Simulation summary

[DFT-HSE06] CsKTl2Se4 in I422, I422 site ordering, fraction of unlike pairs = 33%: relative energy taking the I422 atomic ordering with 100% unlike-species pairs as zero = -3.787 meV/atom
[PET-MAD-S 1.6 (machine-learned potential)] V8Ag in I4/mmm: E_form = 0.1 eV atom⁻¹
[DFT-r2SCAN] AlBNP in P3m1: computed bandgap = 0.0 eV
[DFT-PBEsol] RuGe2 in Cmce: compression modulus = 160 GPa
[PBEsol+D3] Na2AlBO4 in I-4: V/N = 10 Å3/atom
[vdW-DF] CuAs2O6 in P-1: max. atomic spin moment m_s = 0.558 μ_B
[DFT-PBEsol] Mg2MoO5 in C2: E_form = -2.3 eV atom⁻¹
[DFT-r2SCAN] monoclinic silver antimony sulfide in C2/c: lattice constant a = 12.78 Å, unit-cell parameter b = 4.619 Å, c-axis length = 13.26 Å, density = 5.045 g/cc, mean nearest-neighbour distance = 2.455 Å, interaxial angle β in the conventional cell = 98.68 deg [expt.: a = 12.859, c = 13.227 Å (295 K, powder XRD, on the paper's own axes), density = 5.29 g/cm³ (miargyrite, calculated from X-ray cell)]
[mBEEF] HfPdNi2Si4 in Pm, under uniaxial strain of -1.2% in the [001] direction: density of states N(E) averaged over approximately E_F ± 0.2 eV = 0.395 states/eV per atom
[GLLB-SC] Sr2Ca2Sb2S in I4/mmm, under +6.75% shear between [001] and [110]: orientationally averaged effective hole mass (harmonic average) = 0.409 mₑ
[DFT-HSE06] open-framework Si (Si24) in Cmcm, +1.6% uniaxial strain along [001]: average electron effective mass = 0.29 mₑ [expt.: unstrained Si (phase not stated): electron mass = 0.19 m_e (smallest effective mass)]
[GW (G0W0 from r2SCAN)] stannite-type Cu2ZnSiTe4: computed bandgap = 1.0 eV [expt.: band gap = 1.47 eV (tetragonal)]
[DFT-PBEsol] Co5Ni in Cmmm: density of states N(E) averaged over approximately E_F ± 0.2 eV = 1.117 states/eV per atom, spin polarization near E_F = -73.21 %, max. atomic spin moment m_s = 1.631 μ_B
[DFT-HSE06] Al2Hf2O7 in C2/m: V/N = 12 Å3/atom
[HSE06+D3] Sb4SSe3Te2 in R3m, -3% (0001) biaxial strain: computed E_g^dir = 0.717 eV, orientationally averaged effective hole mass (harmonic average) = 3.171 mₑ, elastic strain energy = 16.12 meV/atom, mean in-plane stress σ_∥ (positive = tensile) = -3.121 GPa
[r2SCAN+D3(BJ)] carbon dioxide-III in Cmce: V/N = 14 Å3/atom [expt.: CO2 (Pa-3): volume = 14.82 Å³/atom (150 K, diffraction)]